With SCAN, we obtain for a sheet of Ge4Te3Se a valence band maximum below the vacuum level of 4.4 eV.
Calculations on the (010) surface of Cd2SnO4 [Pbam] (10.0 Å film) with PBE+D3(BJ) yield a valence band maximum below the vacuum level of 5.9 eV.
Calculations on a 2D sheet of InSb<sub>3</sub>Te<sub>6</sub> with DFT-PBE (remark: doubtful) yield a valence band maximum below the vacuum level of 4.7 eV.
Calculations on a 2D sheet of Janus SSeSn (N = 4 layers) with PBE+D3(BJ) (remark: doubtful) yield a valence band maximum below the vacuum level of 6.4 eV.
Calculations on a (110) surface slab of disodium telluride (thickness ~8 Å, Li replacing the outermost Na atoms) with PBE+D3(BJ) yield a valence band maximum below the vacuum level of 5.0 eV.
Calculations on the (100) surface plane of laurionite-type BrHOPb (10.9 Å thick layer) with DFT (LDA) yield a valence band maximum below the vacuum level of 6.8 eV.
With r2SCAN+D3(BJ)-ATM, we obtain for a 2D sheet of ordered Ge<sub>0.5</sub>Si<sub>0.5</sub>P [Cm, No. 8] (1-layer-thick film) (remark: doubtful) a valence band maximum below the vacuum level of 6.0 eV.
With r2SCAN+D4, we obtain for the (111) surface plane of cubic diamond (carbon) (H-capped slab of thickness 12.3 Å) a valence band maximum below the vacuum level of 3.6 eV.
With DFT-PBEsol, we obtain for the (010) surface plane of As<sub>2</sub>Ga<sub>3</sub>P [Imm2, No. 44] (17.8 Å thick layer) a valence band maximum below the vacuum level of 5.0 eV.
With DFT-PBE, we obtain for the (110) surface plane of rock-salt barium monotelluride (10.0 Å thick layer) a valence band maximum below the vacuum level of 4.1 eV. As measured, BaTe (cubic, Fm-3m) has an ionisation energy of 4.8 eV (298 K, photoelectric threshold).
With DFT-HSE06, we obtain for a 2D sheet of platinum disulphide [P-3m1, No. 164] (1-layer-thick film) a valence band maximum below the vacuum level of 7.0 eV.
With HSE06@PBE, we obtain for a (001) surface slab of ClKO<sub>4</sub> (approximately 7 Å thick) a valence band maximum below the vacuum level of 8.8 eV.
With PBE+D3(BJ), we obtain for the (010) surface plane of AgBr<sub>3</sub>Li<sub>2</sub> [C2/m, No. 12] (18.0 Å thick layer) a valence band maximum below the vacuum level of 5.7 eV.
With DFT-PBE, we obtain for the (010) surface plane of CdMg<sub>2</sub>O<sub>4</sub>Zn [Amm2, No. 38] (12.0 Å thick layer) a valence band maximum below the vacuum level of 5.5 eV.
With HSEsol, we obtain for the (10-10) surface of YAl2N3 [P-3m1] (13.4 Å film) a valence band maximum below the vacuum level of 2.9 eV.
With SCAN, we obtain for the (11-20) surface plane of Si<sub>5</sub>Sn [P3m1, No. 156] (H-capped slab of thickness 7.9 Å) a valence band maximum below the vacuum level of 4.9 eV.
With HSE06@PBE, we obtain for the (001) surface plane of rock-salt lead monotelluride (6.6 Å thick layer) a valence band maximum below the vacuum level of 4.8 eV. Experiment gives PbTe (Fm-3m) an ionisation energy of 5 eV (sum of gap and electron affinity).
With DFT (LDA), we obtain for the (11-20) surface plane of AlGaO<sub>3</sub> [R3c, No. 161] (7.3 Å thick layer) a valence band maximum below the vacuum level of 7.3 eV.
Calculations on the (10-10) surface plane of 2H-Si<sub>0.5</sub>Ge<sub>0.5</sub> (H-capped slab of thickness 16.9 Å) with HSE06@PBE (remark: doubtful: the k-mesh, or the interpolation on it, may be too coarse) yield a valence band maximum below the vacuum level of 4.6 eV.
Calculations on the (0001) surface of α-quartz SiO2 [P3221] (9.1 Å film) with DFT-r2SCAN yield a valence band maximum below the vacuum level of 8.7 eV. When SiO2 (amorphous) is measured, the ionisation energy is 9.4 eV.
Calculations on the (100) surface plane of InN<sub>4</sub>Sc<sub>2</sub>Y [I4/mmm, No. 139] (9.3 Å thick layer) with DFT-PBEsol yield a valence band maximum below the vacuum level of 3.7 eV.
Calculations on the (100) surface of BaClBr [P4/nmm] (9.9 Å film) with DFT-PBEsol yield a valence band maximum below the vacuum level of 7.0 eV.
Calculations on the (100) surface plane of HfO<sub>4</sub>Sn [Cmmm, No. 65] (13.6 Å thick layer) with DFT-PBEsol yield a valence band maximum below the vacuum level of 7.5 eV.
With DFT-PBE, we obtain for the (110) surface plane of AgBa<sub>2</sub>Sb [Fm-3m, No. 225] (5.9 Å thick layer) a valence band maximum below the vacuum level of 2.7 eV.
Calculations on the (110) surface plane of chalcopyrite CGSe (7.9 Å thick layer) with DFT-PBE yield a valence band maximum below the vacuum level of 5.1 eV.
With HSE06@PBE, we obtain for a 2D sheet of Ge<sub>2</sub>S<sub>5</sub>Sb<sub>2</sub> [P-3m1, No. 164] (1-layer-thick film) a valence band maximum below the vacuum level of 5.7 eV.
Calculations on the (110) surface plane of rutile titanium(IV) oxide (9.9 Å thick layer) with DFT-PBE yield a valence band maximum below the vacuum level of 7.4 eV. Experimentally, it has an ionisation energy of 8.2 eV ((110) face).
Calculations on the (10-10) surface plane of AlInS<sub>3</sub> [R-3, No. 148] (5.5 Å thick layer) with DFT (LDA) yield a valence band maximum below the vacuum level of 6.5 eV.
With PBE+D3(BJ), we obtain for a sheet of Sb4SeTe5 [C2/m] (2 layers) a valence band maximum below the vacuum level of 4.7 eV.
With DFT-r2SCAN, we obtain for a 2D sheet of diarsenic tritelluride a valence band maximum below the vacuum level of 5.1 eV.
With HSE06@PBE, we obtain for the (001) surface plane of elemental silicon [C2/m, No. 12] (H-capped slab of thickness 4.7 Å) a valence band maximum below the vacuum level of 5.7 eV.
Calculations on the (0001) surface plane of Cu<sub>3</sub>InO<sub>2</sub> [R-3m, No. 166] (6.5 Å thick layer) with DFT-PBEsol yield a valence band maximum below the vacuum level of 4.8 eV.